intermetallic La2Rh2PdSn3 (space group Amm2, orthorhombic) | PET-MAD-S 1.6 (machine-learned potential) | lowest optical-branch frequency at the BZ center (negative for an imaginary mode): 38.42 cm-1
intermetallic Ca2LiAuIn4 (space group Amm2, orthorhombic) | r²SCAN | average volume per atom: 23.9 Å³ per atom
C2Cl2FNS (space group P2_12_12_1, orthorhombic) | r²SCAN+rVV10 | average volume per atom: 19.2 Å³ per atom; vs lab value: volume 20.56 Å³/atom (193 K, diffraction)
indium aluminum selenide (InAlSe3) (space group Cmc2_1, orthorhombic) | HSE06+D3 | d_max from Al to its first coordination shell: 2.417 Å
intermetallic RuNi2Ga (space group P4/mmm, tetragonal), on the lattice of FeNi2Ga | PBEsol+DMFT | largest local d moment surviving at long times in the paramagnet: 0.255 μB | largest instantaneous d-electron local moment: 1.490 μB | quasiparticle mass renormalization: 1.575
Nb5Ag (space group Cmmm), -0.8% uniaxial strain along [001] | SevenNet-l3i5 (machine-learned potential) | E_strain: 0.181 meV atom⁻¹ | uniaxial tensile stress (negative in compression): -0.400 GPa
C24H12B2N4S4 (space group P-1, triclinic), at 1 GPa | r²SCAN+D3(BJ) | average volume per atom: 11.3 Å³ per atom; vs lab value: C24H12B2N4S4 (P-1) at ambient pressure: volume 12.53 Å³/atom (173 K, diffraction)
C6HBr2N3O6 (space group C2, monoclinic), at 3 GPa | r²SCAN+D3(BJ) | calculated direct gap Eg,dir: 2.478 eV
beta-acetonitrile (C2H3N), at 2 GPa | GW (G0W0@PBEsol) | calculated direct gap Eg,dir: 10.10 eV
Ag (space group Fm-3m), -1.5% biaxial strain in the (111) plane | EAM (force field) | average volume per atom: 16.8 Å³ per atom; vs lab value: unstrained Ag (Fm-3m): volume 16.87 Å³/atom (diffraction)
intermetallic MnCo7 (space group P-6m2, hexagonal) | r²SCAN (remark: doubtful) | c11: 148.7 GPa | c12: 337.5 GPa | c13: 105.8 GPa | c33: 350.3 GPa | c44: 45.89 GPa
scandium aluminum bromide (ScAlBr6) (space group Fm-3m, cubic) | PET-MAD-S 1.6+D3(BJ) (machine-learned potential) | vL (polycrystal): 4.537 km/s | aggregate shear-wave velocity VS: 2.634 km/s | θD from the mean sound velocity: 269.6 K